We ran r²SCAN on Au2La5 (space group C2/c, No. 15) and found that its volume per atom is 33.0 Å3/atom.
When ZrPbS3 (space group Pnma, No. 62) is calculated with HSE06+D3, the volume per atom is 22.5 Å3/atom. In the lab, ZrPbS3 (Pnma) shows a volume of 23.63 Å³/atom (diffraction).
When Hg7Mg8GeSi16As32 (space group I-4, No. 82) is calculated with r2SCANh, the volume per atom is 23.6 Å3/atom.
When tau-Co21Ti2B6 is calculated with r²SCAN, the volume per atom is 9.8 Å3/atom.